Relaxed structures from a DFT study of Sc on Ta's site in LiTaO3 (R3c)

They can include metastable forms and reference structures, such as a clean host or a free molecule. Learned potentials proposed many of the starting structures, and made any amorphous part.

A periodic cell (Li38O114ScTa37, charge -2), relaxed in r2SCAN:
190
Lattice="7.706 10.3812 4.6005 12.8434 -1.483 -4.6005 -5.1374 11.8642 -4.6005" pbc="T T T"
Li 7.705 10.383 -9.064
O 8.404 8.914 -7.572
O 6.088 10.511 -7.573
O 8.628 11.718 -7.573
Li 5.192 8.9 -6.838
Li 10.245 8.937 -6.839
Li 7.685 13.3 -6.836
Ta 10.271 5.935 -6.178
Ta 2.576 10.383 -6.178
Sc 7.707 10.381 -6.181
Ta 10.275 14.824 -6.178
O 12.204 3.009 -5.226
O 9.27 4.602 -5.225
O 6.774 5.723 -5.225
O 11.923 5.717 -5.228
O 4.445 7.435 -5.21
O 9.635 7.442 -5.2
O 6.635 8.963 -5.184
O 11.89 9.03 -5.209
O 1.56 9.063 -5.227
O -0.926 10.174 -5.225
O 4.197 10.183 -5.198
O 9.471 10.164 -5.182
O 1.922 11.919 -5.228
O 12.208 11.903 -5.225
O 7.015 12.019 -5.185
O 4.141 13.519 -5.224
O 9.29 13.521 -5.198
O 11.931 14.624 -5.227
O 6.787 14.68 -5.21
O 9.64 16.365 -5.229
O 11.845 17.962 -5.224
Li 10.279 2.96 -4.561
Li 7.694 7.425 -4.58
Li 12.838 7.401 -4.55
Li 10.271 11.849 -4.577
Li -0.004 11.863 -4.561
Li 5.154 11.871 -4.575
Li 7.722 16.314 -4.55
Li 12.848 16.317 -4.561
Li 2.561 7.426 -4.55
Ta 10.282 -0.023 -3.862
Ta 7.704 4.451 -3.881
Ta 12.864 4.45 -3.89
Ta -0.008 8.88 -3.89
Ta 5.203 8.893 -3.91
Ta 10.247 8.957 -3.91
Ta 2.572 13.347 -3.882
Ta 7.669 13.294 -3.909
Ta 12.843 13.344 -3.882
Ta -2.592 13.351 -3.862
Ta 10.264 17.813 -3.89
Ta 15.428 17.814 -3.862
O 8.608 -0.198 -2.927
O 5.794 1.534 -2.925
O 10.911 1.539 -2.923
O 3.577 3.123 -2.927
O 8.706 3.133 -2.923
O 13.85 3.12 -2.921
O 6.057 4.247 -2.928
O 11.202 4.246 -2.934
O 3.212 5.962 -2.91
O 8.351 5.981 -2.921
O 13.502 5.975 -2.925
O 0.992 7.566 -2.923
O 6.124 7.553 -2.874
O 11.308 7.573 -2.924
O -1.654 8.692 -2.922
O 3.473 8.667 -2.925
O 8.628 8.69 -2.902
O 13.782 8.7 -2.909
O 0.645 10.423 -2.935
O 5.781 10.43 -2.903
O 10.948 10.425 -2.874
O 16.057 10.436 -2.929
O -1.554 12.027 -2.922
O 3.574 12.024 -2.921
O 8.712 12.026 -2.902
O 13.843 12.02 -2.928
O 0.93 13.14 -2.924
O 11.195 13.14 -2.921
O 16.326 13.15 -2.924
O 6.048 13.166 -2.875
O -1.907 14.891 -2.928
O 3.219 14.877 -2.929
O 8.339 14.905 -2.925
O 13.484 14.872 -2.925
O 1 16.462 -2.923
O 6.125 16.484 -2.909
O 11.272 16.476 -2.933
O 16.418 16.452 -2.926
O 3.485 17.587 -2.929
O 8.625 17.605 -2.924
O 13.762 17.579 -2.922
O 10.923 19.333 -2.922
Li 7.713 1.489 -2.265
Li 0.003 5.928 -2.261
Li 5.133 5.922 -2.252
Li 10.283 5.945 -2.284
Li 15.414 5.936 -2.261
Li 2.577 10.366 -2.284
Li 7.706 10.38 -2.27
Li 12.854 10.381 -2.251
Li 0.002 14.82 -2.266
Li 5.131 14.837 -2.252
Li 10.259 14.829 -2.284
Li 15.402 14.832 -2.266
Li 7.701 19.277 -2.261
Ta 0.009 2.96 -1.577
Ta 5.138 2.959 -1.578
Ta 10.294 2.975 -1.581
Ta 2.59 7.441 -1.603
Ta 7.703 7.412 -1.579
Ta 12.811 7.418 -1.603
Ta 17.982 7.424 -1.577
Ta 0 11.842 -1.581
Ta 5.138 11.868 -1.578
Ta 10.28 11.861 -1.578
Ta 15.419 11.866 -1.578
Ta 2.564 16.316 -1.578
Ta 7.72 16.282 -1.602
Ta 12.826 16.324 -1.581
Ta 5.13 20.758 -1.577
O 1.933 0.049 -0.627
O 4.15 1.64 -0.637
O 1.671 2.77 -0.649
O 6.791 2.765 -0.625
O 4.499 4.501 -0.626
O 9.624 4.508 -0.631
O 1.566 6.097 -0.628
O 6.715 6.084 -0.605
O 11.844 6.087 -0.617
O 4.218 7.205 -0.615
O 9.357 7.213 -0.62
O 14.489 7.205 -0.63
O 1.92 8.948 -0.619
O 7.062 8.945 -0.613
O 12.203 8.949 -0.615
O 17.317 8.96 -0.649
O 4.139 10.537 -0.619
O 9.275 10.541 -0.612
O 14.405 10.544 -0.625
O 19.544 10.547 -0.626
O 1.661 11.659 -0.631
O 6.786 11.659 -0.613
O 11.926 11.671 -0.606
O 17.057 11.671 -0.639
O 4.482 13.391 -0.607
O 9.627 13.395 -0.62
O 14.762 13.398 -0.625
O 1.569 14.983 -0.624
O 6.701 14.991 -0.614
O 11.837 14.978 -0.63
O 4.218 16.1 -0.626
O 9.359 16.111 -0.618
O 1.916 17.834 -0.639
O 7.067 17.843 -0.63
O 4.135 19.414 -0.648
O 1.646 20.549 -0.627
Li 7.712 4.444 0.038
Li 2.578 4.456 0.028
Li 5.137 8.895 0.036
Li 10.278 8.897 0.036
Li 15.402 8.9 0.028
Li 2.564 13.344 0.038
Li 7.706 13.348 0.036
Li 12.846 13.352 0.038
Li 5.141 17.784 0.028
Ta 5.14 5.932 0.724
Ta 10.272 5.932 0.715
Ta 2.571 10.383 0.715
Ta 7.706 10.381 0.722
Ta 12.842 10.383 0.724
Ta 5.137 14.827 0.724
Ta 10.276 14.827 0.715
O 3.494 5.733 1.677
O 5.785 7.465 1.676
O 10.92 7.468 1.667
O 3.576 9.056 1.669
O 8.704 9.054 1.679
O 13.838 9.058 1.678
O 6.057 10.181 1.678
O 11.193 10.177 1.677
O 8.357 11.91 1.677
O 6.141 13.504 1.677
O 8.623 14.622 1.668
O 5.787 16.355 1.676
Li 7.704 7.407 2.346
Li 5.133 11.869 2.346
Li 10.282 11.865 2.346

A periodic cell (Li38O114ScTa37), relaxed in r2SCAN with forces of up to 0.18 eV/Å left:
190
Lattice="7.706 10.3812 4.6005 12.8434 -1.483 -4.6005 -5.1374 11.8642 -4.6005" pbc="T T T"
O 6.143 10.566 -7.59
O 8.64 11.742 -7.617
O 8.111 8.698 -7.156
Li 5.271 8.898 -6.969
Li 7.686 13.387 -6.876
Li 10.279 8.892 -6.727
Ta 10.285 5.913 -6.176
Ta 2.602 10.346 -6.214
Sc 7.78 10.601 -6.191
Ta 10.273 14.816 -6.171
O 7.227 8.634 -5.944
O 4.322 10.131 -5.268
O 12.202 3.003 -5.21
O 9.276 4.596 -5.217
O 6.78 5.693 -5.246
O 11.945 5.686 -5.238
O 9.705 7.429 -5.191
O 4.571 7.503 -5.222
O 11.892 9.026 -5.208
O 1.609 9.058 -5.2
O -0.917 10.165 -5.224
O 9.508 10.203 -5.179
O 1.965 11.883 -5.219
O 12.206 11.9 -5.223
O 4.143 13.506 -5.216
O 9.276 13.509 -5.206
O 11.925 14.611 -5.219
O 6.781 14.696 -5.195
O 9.639 16.355 -5.217
O 11.834 17.954 -5.226
O 6.963 12.051 -5.148
Li 12.777 -1.407 -4.56
Li 10.272 2.949 -4.555
Li 7.795 7.317 -4.612
Li 2.533 7.369 -4.589
Li 0.014 11.843 -4.567
Li 5.142 11.864 -4.567
Li 12.785 16.291 -4.575
Li 12.814 7.398 -4.53
Li 10.298 11.872 -4.545
Li 7.713 16.323 -4.547
Ta 15.346 17.613 -3.971
Ta 10.291 0.004 -3.862
Ta 7.707 4.432 -3.878
Ta -0.005 8.883 -3.88
Ta 10.253 8.976 -3.899
Ta 2.558 13.302 -3.904
Ta 7.677 13.319 -3.88
Ta 12.841 13.322 -3.875
Ta -2.544 13.352 -3.884
Ta 10.251 17.795 -3.887
Ta 12.818 4.437 -3.849
Ta 4.964 8.899 -3.804
O 6.152 7.631 -3.008
O 5.804 10.414 -2.982
O 1.01 16.459 -2.957
O 13.678 17.484 -3.042
O 8.628 -0.201 -2.912
O 5.796 1.528 -2.912
O 10.915 1.567 -2.923
O 3.581 3.141 -2.923
O 8.699 3.128 -2.909
O 13.841 3.116 -2.907
O 6.055 4.244 -2.924
O 11.174 4.261 -2.913
O 3.212 6.02 -2.939
O 8.336 5.993 -2.947
O 13.489 5.964 -2.916
O 0.998 7.568 -2.899
O 11.309 7.588 -2.913
O -1.653 8.682 -2.922
O 8.615 8.711 -2.936
O 13.788 8.694 -2.895
O 3.413 8.754 -2.869
O 0.643 10.427 -2.933
O 10.96 10.426 -2.85
O 16.063 10.422 -2.922
O -1.568 12.011 -2.918
O 3.582 12.002 -2.932
O 8.714 12.039 -2.889
O 13.848 12.002 -2.929
O 0.928 13.132 -2.93
O 11.197 13.13 -2.914
O 16.322 13.136 -2.927
O 13.482 14.841 -2.905
O -1.903 14.891 -2.93
O 3.237 14.852 -2.93
O 8.34 14.921 -2.924
O 16.406 16.406 -2.932
O 6.114 16.486 -2.902
O 11.238 16.469 -2.899
O 3.468 17.592 -2.921
O 8.611 17.615 -2.92
O 10.943 19.324 -2.932
O 6.059 13.171 -2.848
Li 7.717 1.48 -2.27
Li -0.024 5.916 -2.263
Li 5.142 5.94 -2.28
Li 10.265 5.966 -2.284
Li 7.701 10.387 -2.256
Li -0.006 14.821 -2.267
Li 10.252 14.823 -2.276
Li 7.687 19.276 -2.259
Li 15.408 5.936 -2.248
Li 2.517 10.429 -2.195
Li 12.861 10.373 -2.24
Li 5.16 14.827 -2.247
Li 15.403 14.792 -2.236
Ta 0.018 2.972 -1.578
Ta 5.142 2.969 -1.579
Ta 10.281 2.97 -1.553
Ta 7.707 7.433 -1.602
Ta 12.806 7.421 -1.591
Ta 17.982 7.417 -1.561
Ta -0.005 11.84 -1.574
Ta 5.137 11.865 -1.579
Ta 10.281 11.858 -1.561
Ta 15.421 11.856 -1.576
Ta 2.593 16.223 -1.641
Ta 7.71 16.289 -1.595
Ta 12.846 16.302 -1.599
Ta 5.139 20.778 -1.57
Ta 2.516 7.362 -1.524
O 1.681 2.764 -0.664
O 6.671 6.115 -0.669
O 1.888 17.788 -0.656
O 1.91 0.041 -0.605
O 4.151 1.626 -0.643
O 6.79 2.748 -0.619
O 4.489 4.493 -0.621
O 9.599 4.508 -0.62
O 1.573 6.036 -0.592
O 11.823 6.095 -0.606
O 4.205 7.213 -0.63
O 9.335 7.218 -0.631
O 14.485 7.193 -0.625
O 1.904 8.913 -0.589
O 7.054 8.948 -0.627
O 12.206 8.943 -0.588
O 17.334 8.951 -0.632
O 4.135 10.521 -0.633
O 9.276 10.536 -0.605
O 14.406 10.535 -0.613
O 19.533 10.562 -0.647
O 1.663 11.639 -0.637
O 6.783 11.637 -0.625
O 11.924 11.667 -0.578
O 17.058 11.673 -0.639
O 4.478 13.368 -0.606
O 9.639 13.404 -0.607
O 14.762 13.385 -0.62
O 1.564 14.971 -0.636
O 6.688 14.991 -0.623
O 11.833 15.009 -0.617
O 4.21 16.096 -0.634
O 9.348 16.107 -0.616
O 7.08 17.855 -0.622
O 1.654 20.543 -0.584
O 4.118 19.485 -0.524
Li 7.683 4.462 -0.012
Li 10.275 8.893 0.042
Li 15.412 8.887 0.005
Li 2.56 13.324 0.05
Li 7.702 13.344 0.027
Li 12.842 13.356 0.041
Li 5.165 17.781 0.04
Li 2.58 4.419 0.065
Li 5.136 8.894 0.057
Ta 5.132 5.935 0.719
Ta 10.263 5.925 0.72
Ta 2.575 10.371 0.73
Ta 7.705 10.377 0.727
Ta 12.854 10.383 0.732
Ta 5.136 14.817 0.728
Ta 10.273 14.837 0.721
O 3.494 5.729 1.682
O 5.788 7.456 1.682
O 10.881 7.459 1.7
O 3.588 9.052 1.68
O 8.706 9.051 1.693
O 13.867 9.053 1.703
O 6.068 10.167 1.692
O 11.204 10.17 1.707
O 8.354 11.912 1.67
O 6.149 13.505 1.666
O 8.624 14.641 1.676
O 5.79 16.347 1.67
Li 7.695 7.413 2.271
Li 10.28 11.884 2.33
Li 5.148 11.867 2.352

A periodic cell (Li38O114ScTa37, charge +1, atomic moments summing to 0.8 μB), relaxed in r2SCAN with forces of up to 0.14 eV/Å left:
190
Lattice="7.706 10.3812 4.6005 12.8434 -1.483 -4.6005 -5.1374 11.8642 -4.6005" pbc="T T T"
O 8.392 8.996 -7.594
O 5.933 10.446 -7.649
O 8.62 11.889 -7.644
Li 5.025 8.839 -7.015
Li 10.285 8.848 -7.048
Li 7.692 13.461 -6.845
Sc 7.545 10.664 -6.565
Ta 10.278 5.913 -6.179
Ta 2.588 10.385 -6.185
Ta 10.283 14.829 -6.178
O 4.309 10.149 -5.254
O 12.2 3.013 -5.212
O 9.273 4.597 -5.216
O 6.819 5.724 -5.213
O 11.941 5.721 -5.222
O 9.658 7.431 -5.159
O 4.638 7.55 -5.227
O 1.608 9.068 -5.19
O 11.697 9.122 -5.225
O -0.912 10.171 -5.22
O 1.944 11.896 -5.208
O 12.179 11.942 -5.218
O 6.983 12.043 -5.224
O 4.131 13.502 -5.194
O 9.289 13.517 -5.212
O 6.79 14.68 -5.223
O 11.931 14.651 -5.205
O 9.646 16.371 -5.215
O 11.848 17.967 -5.201
O 7.581 9.176 -5.014
O 8.742 9.854 -4.971
Li 10.277 2.964 -4.565
Li 2.538 7.374 -4.598
Li 12.857 7.408 -4.581
Li 0.017 11.849 -4.586
Li 5.149 11.867 -4.562
Li 12.871 16.347 -4.571
Li 7.724 16.293 -4.537
Li 7.798 7.241 -4.406
Li 10.355 12.056 -4.405
Ta 10.215 0.03 -3.928
Ta 7.71 4.411 -3.866
Ta 12.812 4.446 -3.852
Ta 0.002 8.872 -3.892
Ta 2.562 13.35 -3.864
Ta 7.655 13.293 -3.917
Ta -2.551 13.399 -3.92
Ta 12.858 13.372 -3.887
Ta 10.271 17.769 -3.863
Ta 15.443 17.852 -3.866
Ta 10.339 8.759 -3.769
Ta 4.987 8.912 -3.782
O 6.165 7.636 -2.962
O 5.804 10.429 -2.957
O 10.873 10.425 -2.982
O 8.583 -0.183 -2.935
O 5.773 1.528 -2.936
O 10.902 1.517 -2.922
O 3.58 3.137 -2.941
O 8.703 3.1 -2.911
O 13.849 3.143 -2.905
O 6.055 4.245 -2.923
O 11.171 4.233 -2.919
O 3.215 6.022 -2.944
O 8.33 5.961 -2.907
O 13.497 5.962 -2.898
O 11.287 7.459 -2.867
O 1.006 7.565 -2.909
O -1.643 8.668 -2.922
O 13.725 8.665 -2.934
O 3.422 8.754 -2.874
O 0.583 10.429 -2.902
O 16.02 10.428 -2.94
O -1.639 12.047 -2.896
O 3.553 12.01 -2.911
O 8.72 12.017 -2.944
O 13.831 12.025 -2.928
O 0.892 13.132 -2.921
O 11.202 13.143 -2.923
O 16.315 13.143 -2.924
O 6.041 13.154 -2.879
O -1.885 14.914 -2.942
O 3.198 14.871 -2.911
O 8.329 14.894 -2.933
O 13.512 14.897 -2.908
O 0.998 16.48 -2.915
O 6.117 16.462 -2.889
O 11.297 16.497 -2.882
O 16.426 16.503 -2.9
O 3.482 17.585 -2.909
O 8.622 17.591 -2.922
O 13.786 17.619 -2.908
O 10.893 19.333 -2.922
O 8.71 8.641 -2.776
Li -0.021 5.921 -2.268
Li 5.138 5.94 -2.269
Li 15.422 5.916 -2.26
Li 12.829 10.372 -2.273
Li 0.013 14.846 -2.269
Li 10.26 14.833 -2.278
Li 15.44 14.84 -2.264
Li 7.708 19.261 -2.255
Li 7.685 1.48 -2.248
Li 10.242 5.863 -2.194
Li 2.483 10.43 -2.204
Li 7.715 10.367 -2.246
Li 5.119 14.83 -2.248
Ta 10.272 2.948 -1.552
Ta 0 2.974 -1.582
Ta 5.137 2.98 -1.586
Ta 17.96 7.423 -1.582
Ta -0.049 11.889 -1.595
Ta 5.124 11.87 -1.574
Ta 10.262 11.864 -1.57
Ta 15.379 11.867 -1.597
Ta 2.565 16.339 -1.563
Ta 7.707 16.262 -1.601
Ta 12.898 16.31 -1.578
Ta 5.151 20.766 -1.586
Ta 2.522 7.363 -1.53
Ta 7.699 7.405 -1.534
Ta 12.889 7.382 -1.527
O 1.688 2.791 -0.695
O 17.285 8.977 -0.695
O 17.044 11.681 -0.657
O 1.641 20.55 -0.651
O 1.943 0.067 -0.646
O 4.155 1.636 -0.638
O 6.781 2.744 -0.624
O 4.479 4.495 -0.625
O 9.624 4.495 -0.62
O 1.563 6.049 -0.597
O 6.677 6.065 -0.63
O 11.86 6.076 -0.58
O 4.208 7.21 -0.641
O 9.338 7.183 -0.581
O 14.528 7.218 -0.608
O 1.897 8.923 -0.615
O 7.035 8.931 -0.599
O 12.201 8.923 -0.622
O 4.103 10.539 -0.626
O 9.262 10.54 -0.624
O 14.404 10.529 -0.626
O 19.536 10.553 -0.637
O 1.58 11.627 -0.62
O 6.775 11.642 -0.629
O 11.918 11.627 -0.648
O 4.476 13.381 -0.604
O 9.642 13.396 -0.62
O 14.747 13.391 -0.62
O 1.56 14.989 -0.619
O 6.694 14.983 -0.605
O 11.859 15.04 -0.605
O 4.214 16.102 -0.615
O 9.365 16.093 -0.637
O 7.091 17.844 -0.627
O 1.931 17.853 -0.612
O 4.146 19.444 -0.628
Li 7.699 4.437 0.046
Li 10.273 8.889 0.046
Li 15.413 8.896 0.043
Li 2.545 13.329 0.024
Li 7.698 13.341 0.035
Li 12.821 13.343 0.034
Li 5.152 17.795 0.02
Li 2.571 4.444 0.054
Li 5.112 8.895 0.055
Ta 5.129 5.931 0.727
Ta 10.276 5.921 0.745
Ta 2.546 10.368 0.724
Ta 7.694 10.379 0.725
Ta 12.852 10.372 0.722
Ta 5.124 14.825 0.728
Ta 10.271 14.847 0.722
O 3.481 5.739 1.679
O 5.763 7.471 1.664
O 10.921 7.46 1.684
O 3.552 9.043 1.668
O 8.703 9.066 1.687
O 13.848 9.055 1.707
O 6.049 10.182 1.677
O 11.195 10.169 1.661
O 8.339 11.916 1.67
O 6.137 13.51 1.677
O 8.622 14.643 1.666
O 5.774 16.352 1.693
Li 7.687 7.423 2.349
Li 5.115 11.864 2.304
Li 10.272 11.871 2.307
Li 7.719 10.362 4.379

A periodic cell (Li16O48ScTa15, charge +2), relaxed in r2SCAN with forces of up to 0.25 eV/Å left:
80
Lattice="5.1374 -8.8982 0 -5.1374 -8.8982 0 -5.1374 -2.9661 -9.201" pbc="T T T"
Li -2.523 -16.257 -9.137
Li -7.732 -16.161 -9.139
Ta -2.746 -10.13 -8.719
Ta -5.181 -14.905 -8.509
Ta -7.774 -10.34 -8.528
Ta -5.135 -5.931 -8.454
O -4.292 -19.393 -7.656
O -6.826 -15.07 -7.557
O -4.576 -13.307 -7.556
O -4.182 -10.626 -7.553
O -4.145 -16.133 -7.473
O -1.656 -15.146 -7.539
O -6.804 -11.739 -7.506
O -7.065 -8.904 -7.478
O -1.925 -8.91 -7.498
O -4.124 -7.265 -7.513
O -4.605 -4.371 -7.534
Li -2.884 -13.845 -7.08
Li -2.706 -4.537 -6.914
Li -5.118 -8.888 -6.843
Li -0.056 -8.894 -6.843
Ta -5.313 -11.892 -6.341
O -2.19 -12.344 -6.231
Sc 0.216 -11.704 -6.163
Ta -2.552 -7.424 -6.168
Ta -2.548 -16.381 -6.15
O -1.246 -13.016 -5.34
O -3.302 -11.971 -5.325
O -3.2 -5.854 -5.258
O -3.535 -17.65 -5.152
O -3.183 -14.763 -5.234
O -6.049 -13.19 -5.179
O -5.707 -10.366 -5.246
O -0.664 -10.2 -5.183
O -3.563 -8.719 -5.187
O -6.048 -7.648 -5.187
O -0.916 -7.575 -5.209
O -3.296 -3.106 -5.168
Li -5.12 -14.855 -4.646
Li -7.646 -10.339 -4.506
Li -2.489 -10.265 -4.521
Li -4.998 -6.118 -4.506
Ta -5.119 -8.971 -3.88
Ta -0.028 -8.935 -3.886
Ta -2.617 -4.389 -3.917
Ta -2.636 -13.456 -3.74
O 0.85 -13.587 -2.989
O -4.306 -13.497 -2.957
O -1.637 -18.074 -2.938
O -1.601 -14.751 -2.901
O -1.935 -11.895 -2.89
O -4.119 -10.278 -2.93
O -1.671 -9.12 -2.899
O -4.521 -7.397 -2.902
O 0.636 -7.316 -2.915
O -1.646 -5.818 -2.925
O 0.995 -10.185 -2.833
O -1.929 -2.967 -2.829
Li -2.611 -16.435 -2.552
Li -0.012 -11.87 -2.284
Li -2.62 -7.489 -2.347
Li -0.028 -2.961 -2.169
Ta -0.199 -5.946 -1.678
Ta 0.018 -14.877 -1.571
Ta -2.564 -10.403 -1.583
Ta 2.575 -10.42 -1.558
O -3.455 -6.094 -0.655
O 1.613 -5.963 -0.659
O -0.656 -4.4 -0.65
O -0.657 -13.334 -0.638
O -3.596 -11.686 -0.604
O 1.564 -11.711 -0.572
O -0.926 -10.625 -0.631
O -3.195 -8.842 -0.645
O -0.98 -7.279 -0.59
O -0.927 -1.684 -0.588
O -0.989 -16.168 -0.546
O 2.01 -8.836 -0.546
Li 0.033 -8.964 -0.115
Li -5.046 -8.95 -0.052

A periodic cell (Li38O114ScTa37, charge +1, atomic moments summing to 0.8 μB), relaxed in r2SCAN with forces of up to 0.17 eV/Å left:
190
Lattice="7.706 10.3812 4.6005 12.8434 -1.483 -4.6005 -5.1374 11.8642 -4.6005" pbc="T T T"
O 8.634 11.807 -7.617
O 6.149 10.524 -7.544
O 8.177 8.744 -7.2
Li 5.112 8.891 -7.08
Li 7.683 13.447 -6.878
Li 10.409 8.909 -6.711
Ta 10.28 5.918 -6.17
Ta 2.585 10.346 -6.206
Sc 7.804 10.707 -6.206
Ta 10.269 14.811 -6.165
O 7.484 8.577 -6.052
O 4.304 10.136 -5.254
O 12.195 3.009 -5.2
O 9.268 4.601 -5.214
O 6.787 5.702 -5.232
O 11.932 5.697 -5.226
O 9.682 7.438 -5.186
O 4.615 7.539 -5.233
O 11.873 9.042 -5.213
O 1.602 9.056 -5.187
O -0.928 10.165 -5.213
O 9.477 10.198 -5.182
O 1.943 11.886 -5.214
O 12.201 11.908 -5.205
O 4.135 13.502 -5.21
O 9.265 13.505 -5.204
O 11.917 14.607 -5.21
O 6.778 14.701 -5.185
O 9.632 16.355 -5.208
O 11.834 17.957 -5.211
O 6.947 12.062 -5.128
Li 2.531 7.372 -4.581
Li -0.004 11.84 -4.56
Li 5.132 11.867 -4.552
Li 12.725 16.281 -4.561
Li 10.269 2.945 -4.547
Li 7.814 7.226 -4.484
Li 12.811 7.41 -4.525
Li 10.293 11.875 -4.522
Li 7.701 16.329 -4.541
Ta 15.315 17.531 -4.064
Ta 7.705 4.419 -3.868
Ta -0.005 8.887 -3.866
Ta 10.252 8.979 -3.884
Ta 2.549 13.284 -3.912
Ta 7.675 13.337 -3.858
Ta 12.845 13.329 -3.863
Ta -2.535 13.366 -3.89
Ta 10.227 17.789 -3.89
Ta 10.304 -0.008 -3.838
Ta 12.81 4.447 -3.84
Ta 4.944 8.914 -3.782
O 6.15 7.644 -3.009
O 5.798 10.422 -2.97
O 1.012 16.448 -2.967
O 13.709 17.542 -3.007
O 8.64 -0.21 -2.896
O 5.789 1.531 -2.905
O 10.919 1.553 -2.903
O 8.702 3.121 -2.903
O 13.841 3.131 -2.9
O 3.58 3.151 -2.92
O 6.053 4.247 -2.913
O 11.168 4.254 -2.904
O 3.208 6.033 -2.932
O 8.327 5.992 -2.94
O 13.477 5.974 -2.909
O 0.984 7.57 -2.881
O 11.296 7.597 -2.91
O -1.658 8.693 -2.909
O 8.603 8.71 -2.939
O 13.779 8.701 -2.888
O 3.39 8.759 -2.857
O 0.635 10.436 -2.921
O 10.947 10.439 -2.854
O 16.059 10.423 -2.904
O -1.57 12.03 -2.906
O 3.575 12.001 -2.926
O 8.712 12.049 -2.882
O 13.849 12.013 -2.913
O 0.924 13.14 -2.918
O 11.204 13.143 -2.898
O 16.322 13.136 -2.905
O 3.251 14.837 -2.931
O -1.901 14.901 -2.927
O 8.342 14.928 -2.913
O 13.489 14.869 -2.909
O 16.391 16.44 -2.926
O 6.113 16.487 -2.894
O 11.254 16.493 -2.897
O 3.466 17.583 -2.916
O 8.6 17.617 -2.912
O 10.912 19.333 -2.935
O 6.057 13.176 -2.833
Li 7.715 1.477 -2.275
Li -0.034 5.921 -2.257
Li 5.138 5.947 -2.276
Li 10.257 5.963 -2.272
Li 7.697 10.395 -2.252
Li -0.014 14.828 -2.258
Li 10.257 14.84 -2.263
Li 7.675 19.279 -2.25
Li 15.397 5.938 -2.249
Li 2.508 10.43 -2.176
Li 12.853 10.382 -2.232
Li 5.175 14.826 -2.237
Li 15.405 14.792 -2.213
Ta 2.603 16.18 -1.672
Ta 0.013 2.98 -1.568
Ta 5.14 2.976 -1.576
Ta 7.698 7.439 -1.585
Ta 12.8 7.428 -1.583
Ta 17.98 7.411 -1.558
Ta 15.423 11.849 -1.557
Ta 0.005 11.862 -1.562
Ta 5.128 11.871 -1.565
Ta 7.703 16.297 -1.579
Ta 12.857 16.31 -1.592
Ta 5.133 20.777 -1.562
Ta 10.277 2.972 -1.539
Ta 2.508 7.366 -1.509
Ta 10.276 11.872 -1.549
O 1.683 2.769 -0.667
O 6.663 6.119 -0.665
O 1.822 17.746 -0.676
O 1.897 0.03 -0.578
O 4.142 1.63 -0.639
O 6.785 2.749 -0.613
O 4.481 4.496 -0.615
O 9.593 4.508 -0.612
O 1.562 6.04 -0.582
O 11.814 6.1 -0.602
O 4.198 7.215 -0.617
O 9.325 7.222 -0.619
O 14.477 7.196 -0.622
O 1.9 8.919 -0.572
O 12.197 8.948 -0.58
O 17.351 8.937 -0.602
O 7.047 8.953 -0.616
O 4.129 10.525 -0.619
O 9.269 10.546 -0.601
O 14.4 10.535 -0.598
O 19.535 10.562 -0.626
O 1.661 11.646 -0.619
O 6.775 11.644 -0.614
O 11.918 11.668 -0.571
O 17.054 11.653 -0.608
O 4.47 13.376 -0.595
O 9.638 13.416 -0.597
O 14.76 13.387 -0.608
O 1.562 14.964 -0.635
O 6.681 14.998 -0.611
O 11.834 15.036 -0.606
O 4.195 16.102 -0.622
O 9.346 16.115 -0.61
O 7.075 17.86 -0.61
O 1.663 20.538 -0.567
O 4.104 19.459 -0.545
Li 7.672 4.463 -0.033
Li 15.411 8.886 0.016
Li 20.493 8.97 -0.023
Li 7.699 13.352 0.037
Li 12.834 13.361 0.044
Li 5.175 17.777 0.044
Li 2.569 4.428 0.07
Li 5.129 8.898 0.062
Li 10.264 8.899 0.051
Li 2.557 13.327 0.074
Ta 5.123 5.93 0.726
Ta 10.262 5.925 0.729
Ta 2.571 10.372 0.744
Ta 7.701 10.39 0.734
Ta 12.843 10.387 0.742
Ta 5.127 14.819 0.739
Ta 10.267 14.848 0.734
O 3.492 5.733 1.696
O 5.787 7.454 1.687
O 10.875 7.46 1.707
O 3.587 9.057 1.7
O 8.705 9.06 1.694
O 13.855 9.059 1.716
O 6.069 10.168 1.71
O 11.195 10.173 1.722
O 8.347 11.921 1.679
O 6.143 13.512 1.683
O 8.619 14.649 1.687
O 5.772 16.363 1.672
Li 7.703 7.425 2.175
Li 10.275 11.896 2.323
Li 5.147 11.867 2.37
